Calculated properties

At the AM05 level, cubic nickel monocarbide (No. 225) shows a calculated energy gap of 0.00 eV.
According to PET-OMAD-S (machine-learned potential), tetragonal nitinol (No. 129) (pressurized to 7.5 GPa) has an atomic volume of 12.5 Å3/atom. Experiment gives TiNi (P21/m) at ambient pressure a volume of 13.68 Å³/atom (diffraction).
At the PBEsol level, trigonal ScInAl$_{2}$O$_{6}$ (No. 164) shows a cell length a of 3.240 Å, a cell parameter along the c axis of 11.70 Å, a volumetric mass density of 4.836 g/cc, a mean NN distance of 1.925 Å, a shortest In nearest-neighbour distance of 2.171 Å and a longest In–neighbour distance in the first coordination sphere of 2.171 Å.
According to r2SCAN, galena (lead sulfide) (No. 225) has an atomic volume of 26.4 Å3/atom. In the lab, it shows a volume of 26.06 Å³/atom (250 K, diffraction).
At the PET-OMAD-S (machine-learned potential) level, orthorhombic CuZnS$_{2}$ (No. 26) (remark: without LO-TO splitting) shows a highest phonon wavenumber at q = 0 (without LO–TO splitting) of 330 cm^-1.
At the r2SCAN level, Pb4SSe3 (P-6m2) shows an atomic volume of 35.1 Å3/atom.
At the PW91 level, hexagonal-diamond germanium (remark: doubtful) shows a Hill shear modulus of 38.20 GPa, a Hill Young's modulus E$_{H}$ of 94.28 GPa, a Poisson's ratio (Hill) of 0.234, a Vickers hardness (empirical model) of 5.769 GPa, a polycrystalline P-wave velocity of 4.690 km/s and a S-wave velocity of the polycrystalline material of 2.764 km/s. Experimentally, Ge (Fd-3m) has a shear modulus of 54.5 GPa (isotropic aggregate from single-crystal elastic data), a Young's modulus of 131.7 GPa (298 K), a microindentation hardness of 800 kgf/mm² (single crystal), a longitudinal speed of sound of 5400 m/s (low frequency) and a transverse speed of sound of 3.1 km/s (293 K). Experimentally, Ge (diamond cubic, Fd-3m) has a Poisson's ratio of 0.278 (125 to 375 K).
At the PBE+D3(BJ) level, tetragonal SnCdO$_{2}$ (No. 99) shows a calculated direct gap E$_{g}$,dir of 1.072 eV.